First-principles data

hexagonal Ac3HfAs5 in P63/mcm by DFT (r2SCAN) → cell volume per atom 26.3 Å^3/atom
triclinic Li2HPO4·2H2O in P1 by r²SCAN+rVV10 → cell volume per atom 8.1 Å^3/atom
tetragonal dilithium molybdate in I-4 by hybrid DFT (HSE06) → cell volume per atom 13.5 Å^3/atom [measured: Li2MoO4 (R-3): volume 13.49 Å³/atom (150 K, diffraction)]
cubic Th4Rh7Ge6 in Im-3m by DFT (r2SCAN) → ΔH_f -0.94 eV per atom
orthorhombic ScOs2B2 in Fddd, spin-paired calculation by DFT (r2SCAN) → ΔH_f -0.45 eV per atom
cubic potassium niobium oxide by DFT (r2SCAN) → cell volume per atom 12.8 Å^3/atom [measured: KNbO3 (P4mm): volume 12.98 Å³/atom (diffraction)]
Re2CuSnSb4 in I-42m by DFT (r2SCAN) → total magnetic moment per atom 0.00 μB per atom
orthorhombic CsPuCl6 in Pmmn by DFT (r2SCAN) (remark: the magnetic order is undecided) → largest local moment 3.14 μ_B, saturation magnetisation μ_0M_s 0.00 T, energy of the lowest non-ferromagnetic order relative to the ferromagnetic state 0.0 meV per magnetic atom
tetragonal TlFeS2 in I-42d by DFT (r2SCAN) → calculated band gap E_g 1.06 eV
monoclinic RbAu2Br6Cl in Cc by hybrid DFT (HSE06) → calculated minimum direct band gap 1.77 eV
orthorhombic SrZnBiSb in Pnma by DFT (r2SCAN) → cell volume per atom 29.2 Å^3/atom
monoclinic SnP4F2 in Pm by r²SCAN+rVV10 → static dielectric constant 14.0
FeWO4 in F-43m by DFT (PBE) → ΔH_f -1.78 eV per atom [measured: FeWO4 (P2/c): formation enthalpy -276 kcal/mol (298 K)]
cubic Y7Fe14Co8 in Fm-3m by DFT (r2SCAN) → ΔH_f -0.08 eV per atom
triclinic TlBCl4 in P-1 by r²SCAN+rVV10 → cell volume per atom 26.7 Å^3/atom
trigonal Mn3Ac2O9 in P-3m1 by DFT (r2SCAN) → ΔH_f -2.60 eV per atom
monoclinic TlBa2PaO6 in P21/c by DFT (r2SCAN) → cell volume per atom 16.6 Å^3/atom
cubic magnesium iodide in Pa-3 by r²SCAN+rVV10 → total magnetic moment per atom 0.00 μB per atom
orthorhombic Eu(OH)2·H2O in Pmc21 by hybrid DFT (HSE06) → HSE06 band gap 1.84 eV
trigonal Na2Ca4Te2Se3 in P-3m1 by r²SCAN+rVV10 → ΔH_f -1.84 eV per atom
hexagonal LaAcCl6 in P-6 by r²SCAN+rVV10 → cell volume per atom 27.5 Å^3/atom
Ca3Ti3Ni4Si4 in P-3m1 by DFT (PBE) → ΔH_f -0.58 eV per atom
orthorhombic sulfur dibromide in Fdd2 by r²SCAN+rVV10 → cell volume per atom 31.5 Å^3/atom
Au2SiS4 in I222 by r²SCAN+rVV10 → D_calc 5.52 g/cc, formation energy ΔE_cp relative to the most competing phases 73 meV/atom, cohesive energy E_c 3.83 eV per atom
rhombohedral Ra3(PO4)2 in R-3m by DFT (r2SCAN) → cell volume per atom 15.8 Å^3/atom
tetragonal Tl3ScF6 in P4/mnc by DFT (r2SCAN) → total magnetic moment per atom 0.00 μB per atom
rhombohedral Ti2TaNb2Ru5 in R-3m by DFT (PBE) → total magnetic moment per atom 0.00 μB per atom
rhombohedral Ac3BiTe6 in R-3c by r²SCAN+D4 → cell volume per atom 36.3 Å^3/atom
LiGe in P4/mmm by DFT (r2SCAN) → cell volume per atom 15.5 Å^3/atom [measured: LiGe (I41/a): volume 17.23 Å³/atom (293 K, diffraction)]
rhombohedral NaAsTe2 in R-3m by DFT (r2SCAN) → cell volume per atom 28.7 Å^3/atom
MoReB in P4/mbm by DFT (PBE) → modulus of rigidity 156 GPa, Young modulus 405 GPa
triclinic BaGa2SiSe6 in P1 by DFT (PBE) → D_calc 4.66 g/cc, formation energy ΔE_cp relative to the most competing phases 14 meV/atom, cohesive energy E_c 3.64 eV per atom [measured: BaGa2SiSe6 (trigonal, R3): density 4.984 g/cm³ (X-ray density)]